Simulation summary

CoTe2 (Pa-3) / a Pourbaix diagram (r2SCAN, with tabulated energies of ions and oxides) / maximum fraction of atoms other than O and H dissolved or released as gas at pH 0 between −0.2 and 0.2 V: 33 % / PBR based on oxygen-containing solid products at the largest decomposition driving force (pH 0, −0.2 to 0.2 V): 0.00 / highest energy above the Pourbaix hull at pH 0 for potentials from −0.2 to 0.2 V: 0.32 eV/atom